Q: What does r2SCAN give for a two-dimensional crystal of TaAsBr (remark: doubtful)?
A: The density of states within about 0.4 eV of the Fermi level is 0.655 states/eV per atom.

Q: What does PBEsol give for cubic SrEuTi₂O₆ [Fm3̄m]?
A: The formation energy is -3.29 eV per atom.

Task: estimate the r2SCAN result for half-Heusler TaFeSb(110) surface (14.7 Å film) (remark: doubtful).
Answer: surface energy 2.24 J/m²

Q: What does rev-vdW-DF2 give for orthorhombic SnSe [Pnma]?
A: The mean electron effective mass is 0.15 electron masses.

Q: What does SevenNet-l3i5 (machine-learned potential) give for orthorhombic Nb₂WVO₈(010) surface [Cmm2] (3.4 Å film) (remark: not the ground state)?
A: The surface energy is 0.95 J/m².

Q: What does LDA give for Zr3O [P6322]?
A: The density of states within about 0.4 eV of the Fermi level is 0.700 states/eV per atom.

Task: estimate the MACE-MPA-0 (machine-learned potential) result for a neutral Ta vacancy in TaVN2 [P-6m2] (36-atom cell, from the pure elements).
Answer: formation energy 1.52 eV

As measured, InAs (F-43m) has a volume of 27.79 Å³/atom (diffraction).
Q: What does PBEsol give for InAs?
A: The volume is 28.3 Å³ per atom.